When Pt3Zn2 [R-3m, No. 166] is calculated with r2SCAN meta-GGA, the lattice constant a is 2.829 Å, the lattice constant c is 31.66 Å, the density is 16.25 g/cm³, the mean distance to the nearest neighbour is 2.599 Å and the shortest distance between two atoms is 2.587 Å.
We ran r2SCAN meta-GGA on AlIrMo4Nb2 [Pm, No. 6] and found that its lattice constant a is 5.006 Å, its lattice constant b is 5.018 Å and its lattice constant c is 5.052 Å.
When the Ag2CdS3SiTe (010) surface [Cm, No. 8] (7.9 Å slab) is calculated with PET-OMat-S (machine-learned potential), the surface energy is 0.24 J/m2.
We ran r2SCAN+rVV10 on AlCNOTi4 [Imm2, No. 44] (remark: doubtful: it includes the strain energy of another functional's geometry) and found that its energy of formation is -1.68 eV/atom.
When Sb3Se4 [R-3m] is calculated with HSE03, the density of states within about 0.4 eV of the Fermi level is 0.366 states/eV per atom.
When Ca6GeO8 [Fm-3m] is calculated with WC, the computed widest gap near the Fermi level is 2.830 eV and the computed gap between filled and empty levels is 2.830 eV.
We ran DFT (PBEsol) on the (010) surface of Cu2AsSe2S [Cmc21] (11.0 Å film) and found that its surface energy is 0.14 J/m2.
When Al2Ga5InN2P6 [Cm, No. 8] is calculated with HSE06 hybrid DFT (remark: doubtful: it includes the strain energy of another functional's geometry), the energy of mixing from Ga3AlNP3 and In3AlNP3 in the R3m structure is 26.55 meV/atom.
When CuGa4Ir2Sr [R-3m, No. 166] is calculated with DFT (PBEsol), the lowest optical phonon at the zone centre (negative if imaginary) is 54.09 cm⁻¹.
When pyrochlore Gd2O7Sn2 is calculated with r2SCAN meta-GGA, the largest spin moment on one atom is 6.751 μB. Measurements on it find an ordered moment of 6 μB (pyrochlore, for Gd, 0.1 K, powder neutron diffraction).
When a neutral Al vacancy (next to 8 Al and 2 Rh) in LaRhAl11 [P-1] (26-atom cell) is calculated with LAK, the density of states within about 0.4 eV of the Fermi level is 0.365 states/eV per atom.
We ran r2SCAN+D3(BJ)-ATM on an As substitutional on Te (AsTe) (site 1 of 2) in Cu2SSiTe3Zn [Cm, No. 8] (on 1 of 12 sublattice sites) and found that its substitution energy is 0.58 eV.
We ran HSE06 hybrid DFT on an In substitutional on Pd (InPd) (13-fold site) in Pd2ZnZr3 [P4mm, No. 99] (on 1 of 8 sublattice sites) and found that its substitution energy is 1.49 eV.
When a Ga substitutional on Hg (GaHg) (site 3 of 3) in Cd2Hg3Te7Zn2 [P1, No. 1] (on 1 of 6 sublattice sites) is calculated with PET-OMAD-S+D3(BJ) (machine-learned potential), the substitution energy is -0.18 eV.
We ran r2SCAN meta-GGA on a Nb substitutional on Sc (NbSc) in CuInSc [P6_3/mmc, No. 194] (on 1 of 12 sublattice sites) and found that its lattice constant a is 4.511 Å, its lattice constant c is 6.295 Å, its mean distance from the doped site to its 14 nearest neighbours is 3.018 Å and its change in volume per atom is -1.107 %.
When Mn2Fe4MgZnN2 [I4/mmm] is calculated with r2SCAN meta-GGA, the energy of formation is -0.14 eV/atom.
We ran rev-vdW-DF2 on AlGa3S2Se2 [Cm, No. 8] (remark: doubtful) and found that its mean electron mass is 0.51 m_e.
We ran HSE06 hybrid DFT on a Ti substitutional on Sc (TiSc) in CsS2Sc [R-3m, No. 166] (on 1 of 7 sublattice sites) (remark: doubtful) and found that its computed widest gap near the Fermi level is 2.019 eV.
We ran r2SCAN meta-GGA on a Zn substitutional on Co (ZnCo) in Co2PtY5 [Fmmm, No. 69] (on 1 of 8 sublattice sites) (remark: doubtful: it includes the strain energy of another functional's geometry) and found that its substitution energy is -0.16 eV.
When MgBe2P2 [P-3m1] is calculated with HSE06 hybrid DFT, the computed widest gap near the Fermi level is 1.274 eV and the computed gap between filled and empty levels is 1.274 eV.
We ran PET-OMat-S (machine-learned potential) on Sc3FeGa3Sn2 [P-62m] and found that its energy of formation is -0.48 eV/atom.
We ran HSE12s on the CoPd3 (110) surface [P4/mmm, No. 123] (7.6 Å slab) and found that its work function is 4.75 eV.
When CrFeCo2 [P4/mmm] is calculated with PBEsol+DMFT, the largest lasting moment of a d shell in the paramagnet is 1.097 μB and the largest instantaneous moment of a d shell is 2.288 μB.
When the Co5Ga4Mn (110) surface [P4/mmm, No. 123] (4.0 Å slab) is calculated with MACE-MPA-0 (machine-learned potential), the surface energy is 1.60 J/m2.
We ran r2SCAN+D3(BJ)-ATM+SOC on a neutral missing Zr atom (VZr) in N3Nb2Zr [R32, No. 155] (relative to the pure elements, supercell of 48 atoms) (remark: doubtful: it includes the strain energy of another functional's geometry) and found that its defect formation energy is 3.02 eV.
We ran r2SCAN meta-GGA on a Zn substitutional on Co (ZnCo) in Heusler AlCo2Ta (on 1 of 16 sublattice sites) and found that its lattice constant a is 5.939 Å, its mean distance from the doped site to its 8 nearest neighbours is 2.610 Å and its change in volume per atom is 0.906 %.
When CoMnS3 [P21/m] is calculated with HISS, the density of states within about 0.2 eV of the Fermi level is 0.207 states/eV per atom, the spin polarisation near the Fermi level is 100 % and the largest spin moment on one atom is 3.747 μB.
When a W substitutional on Hf (WHf) (site 1 of 2) in Hf4MgSe8 [R-3m, No. 166] (on 1 of 8 sublattice sites) is calculated with optPBE-vdW, the density of states within about 0.4 eV of the Fermi level is 0.362 states/eV per atom.
When a Hg substitutional on Ga (HgGa) in delafossite CuGaO2 (x_Hg = 14.3%) is calculated with TM (remark: doubtful: the cell isn't fully relaxed), the computed widest gap near the Fermi level is 0.635 eV and the computed gap between filled and empty levels is 0.000 eV. In the lab, undoped CuGaO2 (R-3m) shows a band gap of 2.55 eV (powder, optical absorption).
When the MgPd4Pt (010) surface [Cmmm, No. 65] (5.8 Å slab) is calculated with r2SCAN+SOC, the work function is 4.99 eV.
When a neutral Ga-on-Cu antisite (5-fold site) in Ca2Cu3ZnGa4 [P-4m2] (30-atom cell) is calculated with r2SCAN meta-GGA, the density of states within about 0.4 eV of the Fermi level is 0.372 states/eV per atom.
When Ba5Bi3O [Fmmm, No. 69] is calculated with r2SCAN meta-GGA, the density of states within about 0.4 eV of the Fermi level is 0.251 states/eV per atom.